DFT results

r2SCAN meta-GGA run on Sr8RuRhO12 [R-3] finished: net magnetic moment μ = 0.14 Bohr magnetons per atom
DFT (PBEsol) run on TiPtIn [P-62m] finished: formation enthalpy = -0.61 eV per atom
DFT-LDA run on CaMnAsH [P4/nmm] (remark: doubtful: it includes the strain energy of another functional's geometry) finished: formation enthalpy = -0.67 eV per atom
DFT-LDA run on Ir3Sn4 [R-3m] finished: N(E) within ~0.2 eV of EF = 0.426 states/eV per atom
DFT (PBEsol) run on RbScSSe [R3m] finished: elastic Debye temperature θD = 305.6 K
DFT (PBEsol) run on CO2 [C222_1] finished: volume per atom = 7.9 Å³/atom [expt.: CO2 (Pa-3): volume 14.82 Å³/atom (150 K, diffraction)]
DFT (PBEsol) run on V2Mn3CoSn2 [R3m] finished: G_Hill = 97.02 GPa, Hill-averaged Young's modulus = 253.6 GPa, stiffness matrix element C11 = 349.4 GPa, stiffness matrix element C12 = 155.7 GPa, stiffness matrix element C13 = 151.3 GPa, stiffness matrix element C33 = 352.9 GPa
MACE-MPA-0 (machine-learned potential) run on KLuO2 [P63/mmc] finished: bulk modulus K = 86 GPa
r2SCAN meta-GGA run on Ta8Pb [I4/mmm] finished: N(E) within ~0.2 eV of EF = 0.950 states/eV per atom
r2SCAN+D3(BJ) run on BiSb3P4Te4 [P1] (remark: doubtful) finished: ⟨ε∞⟩ = 13.26, long-wavelength index of refraction (isotropic average) = 3.642
rMGGAC run on NaFeO6I [P312], at 5 GPa finished: strong-absorption onset (α = 10 μm⁻¹) = 2.572 eV, reflectance R at λ = 589 nm = 17.34 %, refractive index at a wavelength of 589 nm = 2.427, extinction coefficient κ (λ = 589 nm) = 0.000, refractive index at a wavelength of 193 nm = 1.514, extinction coefficient κ (λ = 193 nm) = 0.879
BEEF-vdW run on PdHgIn4 [R-3m] (remark: doubtful: it includes the strain energy of another functional's geometry) finished: energy relative to the ordered P4/mmm structure = -0.116 meV per atom